DFT results

Q: What does r2SCAN give for Ag4Ni (I4/m)?
A: The density of electronic states g(E) within roughly 0.4 eV on either side of the Fermi level is 0.563 states/eV per atom and the max. Γ phonon freq. (computed cell) is 183.1 1/cm.

Task: estimate the OFR2 result for GaSn2Zr (I4/mmm).
Answer: average volume per atom 21.1 A^3/atom

Task: estimate the PET-OMat-S (machine-learned potential) result for HgCu2SiSTeSe2 (Cm).
Answer: transverse elastic wave velocity in the polycrystal 1.991 km/s and Debye temperature from elastic constants 231.6 K

Q: What does HISS give for AlPt2Ta (P4/mmm)?
A: The average volume per atom is 15.0 A^3/atom.

Q: What does r2SCANh give for PbInTlBr2I2 (Cm)?
A: The enthalpy of mixing ΔH_mix from the C2/m end members In2PbBr2I2 and Tl2PbBr2I2 is -1.258 meV/atom.

Q: What does PET-OMAD-S (machine-learned potential) give for Mg2CdS2Se (Cmc2_1) (remark: without LO-TO splitting)?
A: The maximum zone-center phonon frequency (no LO-TO splitting) is 341 1/cm.

Task: estimate the HSE06 result for CuCeGe (P6_3/mmc).
Answer: magnetic moment per atom 0.34 μB/atom
In the lab, it shows a saturation moment per atom of 0.4 μB (powder, 4.2 K, magnetization to 35 T extrapolated to zero field).

Q: What does PBEsol give for ZnRuSr (P-6m2)?
A: The average volume per atom is 21.9 A^3/atom.

Task: estimate the r2SCAN+D3(BJ)-ATM result for Sr2LuAgF8 (I4/mmm).
Answer: average volume per atom 14.9 A^3/atom

Q: What does sX-LDA give for Al4Cu2Ir (Cmmm)?
A: The density of electronic states g(E) within roughly 0.2 eV on either side of the Fermi level is 0.211 states/eV per atom.

Q: What does LDA give for AlGa3N3As (P3m1)?
A: The density of electronic states g(E) within roughly 0.2 eV on either side of the Fermi level is 0.131 states/eV per atom.

Q: What does HSE06 give for Sc2Sn2Se5 (P-3m1)?
A: The calculated smallest valence-to-conduction band gap at the same k-point is 0.842 eV.